DFT results

When CrTaO3F2 (Cmcm) is calculated with PBE+U, the atomic volume is 13.6 Å³/atom.
We ran PBE+D3(BJ) on WMo2VS8 (Pmm2) (+3% biaxial strain in the (001) plane) and found that its length of lattice vector a is 3.243 Å, its b-axis length is 12.23 Å, its c-axis length is 5.416 Å, its ρ_calc is 5.282 g/cm3, its average nearest-neighbour interatomic distance is 2.376 Å and its shortest center-to-vertex distance in the V coordination polyhedron is 2.348 Å.
When ordered PbZr0.5Ti0.5O3 (Pmm2) is calculated with DFT-HSE06, the calculated lowest direct bandgap is 3.700 eV.
When CsSrI3 (Pm-3m) is calculated with DFT-PBE, the Voigt–Reuss–Hill shear modulus is 6.02 GPa, the VRH-averaged elastic modulus E is 15.65 GPa, the C11 is 30.11 GPa, the C12 is 4.42 GPa and the C44 is 3.43 GPa.
We ran DFT-r2SCAN on Nb2O5 (Pbam) (+1.5% biaxial strain in the (001) plane) and found that its atomic volume is 17.8 Å³/atom. In experiments on unstrained Nb2O5 (C2/c), the volume is 11.91 Å³/atom (diffraction).
We ran DFT-PBE on TiVC2 (P4/mmm) (keeping the TiNbC2 lattice) and found that its in-plane ρλ product is 11.22 10⁻¹⁶ Ω m² and its ρλ product along [001] is 8.646 10⁻¹⁶ Ω m².
When Ag2TaNbO6 (P4/m) is calculated with MACE-MPA-0 (machine-learned potential), the Voigt–Reuss–Hill shear modulus is 78.78 GPa, the VRH-averaged elastic modulus E is 203.0 GPa, the C11 is 237.2 GPa, the C12 is 115.9 GPa, the C13 is 93.98 GPa and the C33 is 372.0 GPa.
We ran DFT-r2SCAN on a sheet of GeAs2STe3 (remark: doubtful) and found that its EA is 4.74 eV.
When ordered MgS0.5Te0.5 (R3m) is calculated with DFT-r2SCAN, the bulk modulus B is 46 GPa.
When rock-salt RbBr (Fm-3m) is calculated with PET-OMAD-S (machine-learned potential), the atomic volume is 40.1 Å³/atom. Measurements on it find a volume of 40.65 Å³/atom (diffraction).
When Au5HI4 (I4/mmm) is calculated with r²SCAN+D3(BJ), the ρ_calc is 7.895 g/cm3, the average nearest-neighbour interatomic distance is 2.293 Å, the length of lattice vector a is 12.11 Å, the c-axis length is 4.285 Å and the average of the 2 shortest interatomic distances from the I site is 2.692 Å.
When TiAu (Pm-3m) (keeping the TiPt lattice) is calculated with EAM (force field) (remark: without LO-TO splitting), the ω_max(Γ) is 214 1/cm.
When ordered Hf0.5Zr0.5SiO4 (I-4) is calculated with MACE-MPA-0 (machine-learned potential), the atomic volume is 10.1 Å³/atom.
When ordered W0.5Mo0.5S2 (P-6m2) ((0001) in-plane biaxial strain of +2%) is calculated with GW (G0W0 from PBE), the calculated energy band gap is 1.07 eV. In experiments on unstrained W0.5Mo0.5S2 (alloy, P63/mmc), the band gap is 1.4 eV (photoluminescence at ambient conditions).
We ran DFT-PBEsol on Cs2SnI6 (Fm-3m) and found that its length of lattice vector a is 11.56 Å, its ρ_calc is 4.932 g/cm3 and its average nearest-neighbour interatomic distance is 3.142 Å. In experiments on it, a = 11.628 Å (cubic vacancy-ordered perovskite, powder XRD).
We ran optB88-vdW on Sr2BiTaO6 (R-3) ((0001) in-plane biaxial strain of +2%) and found that its calculated lowest direct bandgap is 2.415 eV.